A free-standing 2D crystal of MgPb3I8 (P2/m, No. 10) (2-layer slab) was studied in PBE0@PBE, where its calculated band gap equals 3.9 eV. B1 SrTe was studied in DFT-PBE, where its calculated band gap equals 1.6 eV. In experiments on it, the smallest direct gap is 3.6 eV (optical spectroscopy). ordered In0.5Al1.5O3 (R3, No. 146) was studied in MACE-MPA-0 (machine-learned potential), where its G_VRH equals 109.0 GPa, its Young's modulus E in the Hill approximation equals 277.3 GPa, its c11 equals 382.7 GPa, its c12 equals 153.4 GPa, its c13 equals 105.4 GPa and its c33 equals 338.7 GPa. A free-standing 2D crystal of AuGaS2 (R3m, No. 160) (2-layer slab) was studied in revPBE+D3(BJ), where its density of states N(E) averaged over approximately E_F ± 0.2 eV equals 0.231 states/eV per atom. Within SevenNet-l3i5 (machine-learned potential), an ordered Na0.75Li0.25S(11-20) slab (P-6m2, No. 187) (d_slab = 4.3 Å) is found to have a surface energy of 0.3 J m-2. Within DFT-PBE, a FeSi-type PtAl(001) slab (d_slab = 7.4 Å) is found to have an average nearest-neighbor distance ⟨d_NN⟩ of 2.552 angstrom, an extent of the slab's atomic coordinates along the surface normal of 5.601 angstrom and a shortest interatomic distance of 2.521 angstrom. Within HSE06@PBE, a free-standing 2D crystal of Ga6TeSe5 (Cm, No. 8) (2-layer slab) (remark: doubtful) is found to have an IP of 5.6 eV. Within DFT-PBEsol, a Mg5ZnO6(010) slab (Cmmm, No. 65) (d_slab = 19.0 Å) is found to have a surface energy of 1.0 J m-2. Neutral antisite copper on the aluminum sublattice in khatyrkite (Al2Cu) (24-atom simulation cell) was studied in DFT-PBE, where its average outward breathing displacement of the defect's nearest neighbours equals -0.025 angstrom and its largest atomic shift in the host crystal equals 0.117 angstrom. Within DFT (LDA), the (111) surface of vacancy-ordered double perovskite Rb2SnBr6 (Fm-3m) (19.1 Å film) is found to have an electron affinity χ of 5.4 eV. Within rVV10, a neutral zirconium vacancy (site 1 of 4) in Zr4S2Se3Te3 (P3m1, No. 156) (48-atom simulation cell) is found to have a calculated energy gap between occupied and unoccupied states of 0.000 eV. a 3C-SiC(110) slab (H-passivated thin film, t = 10.8 Å) was studied in HSE06@PBE, where its calculated E_g (direct) equals 2.845 eV. As measured, bulk SiC (3C, F-43m) has a smallest direct gap of 6.0 eV (298 K). HfNbTa6Si8 (Amm2) was studied in DFT-PBE, where its atomic volume equals 16 A^3/atom. MgCuAl2 (Cmcm) was studied in WC, where its density of states N(E) averaged over approximately E_F ± 0.4 eV equals 0.267 states/eV per atom. Within DFT-PBEsol, a germanium substitutional on tin in rutile SnO2 (P4_2/mnm, No. 136) (sublattice concentration 1/8) is found to have a substitution energy of 0.4 eV. V substituting for Mo in TiMoTe4 (P-6m2) (1 in 4) was studied in DFT (LDA) (remark: doubtful: it includes the strain energy of another functional's geometry), where its substitution energy equals -0.1 eV. Within PET-OMat-S (machine-learned potential), a neutral gallium vacancy (next to 1 N) in Ga2Al2N3As (P3m1, No. 156) (32 atoms per supercell, pure elements as reference) is found to have an energy of formation of -1.9 eV. FePt2Ni4 (R-3m) was studied in EAM (force field), where its c44 equals 52.36 GPa. A carbon substitutional on phosphorus in GaP (P3m1, No. 156) (sublattice concentration 1/18) was studied in DFT-PBE, where its a-axis lattice constant equals 3.845 angstrom, its lattice parameter c equals 6.335 angstrom, its average distance from the dopant site to its 4 nearest neighbors equals 2.044 angstrom and its relative variation of the volume per atom equals -2.770 %. an ordered Sn0.5Si0.5O2(010) slab (Cmmm, No. 65) (d_slab = 6.4 Å) was studied in DFT-PBEsol, where its electron affinity χ equals 5.9 eV. Within DFT (LDA), the (010) surface of Cd2ZnS2Se (Cm) (6.0 Å film) is found to have an IP of 5.9 eV. Within DFT-PBE, a perovskite LaScO3(100) slab (d_slab = 8.6 Å) (remark: doubtful: it includes the strain energy of another functional's geometry) is found to have a surface energy of 1.1 J m-2. Within DFT-PBEsol, an ordered Ge0.5Si0.5O2(100) slab (Pmn2_1, No. 31) (d_slab = 5.5 Å) is found to have an IP of 8.0 eV. an orthorhombic PdGe(010) slab (d_slab = 5.3 Å) was studied in r2SCAN+rVV10, where its work function equals 4.6 eV. Within HSE06@PBE, a Ga3P2As(010) slab (Imm2, No. 44) (d_slab = 5.9 Å) is found to have an electron affinity χ of 4.6 eV. Within PET-MAD-S 1.6 (machine-learned potential), a TiMoSi2(100) slab (Pmn2_1, No. 31) (d_slab = 5.9 Å) is found to have a surface energy of 1.9 J m-2. AlTaO4 (C2/c) was studied in MACE-MPA-0 (machine-learned potential) (remark: doubtful), where its formation energy equals -3.0 eV atom⁻¹. Within SevenNet-l3i5 (machine-learned potential), a VSnO4(100) slab (Cmmm, No. 65) (d_slab = 6.5 Å) is found to have a surface energy of 0.8 J m-2. Within PET-OMat-S (machine-learned potential), In2AlP3 (P3m1, No. 156) is found to have an atomic volume of 24 A^3/atom. A neutral tellurium vacancy (6-fold site) in a sheet of Sb2Te3 (35-atom simulation cell) was studied in DFT-HSE06 (remark: doubtful: a hybrid seldom loses a moment, so this one has probably kept a false state from its start), where its calculated widest gap in the density of states around E_F equals 0.667 eV, its calculated energy gap between occupied and unoccupied states equals 0.205 eV, its net magnetic moment of the simulation cell (spin only) equals 0.000 Bohr magnetons and its largest local spin magnetic moment μ_spin equals 0.000 Bohr magnetons. a Cu3Al(010) slab (P2_1/m, No. 11) (d_slab = 8.1 Å) was studied in PBE+D3, where its calculated band gap equals 0.0 eV. HfMoC (P3m1, No. 156) was studied in DFT-PBE, where its density of states N(E) averaged over approximately E_F ± 0.4 eV equals 0.609 states/eV per atom.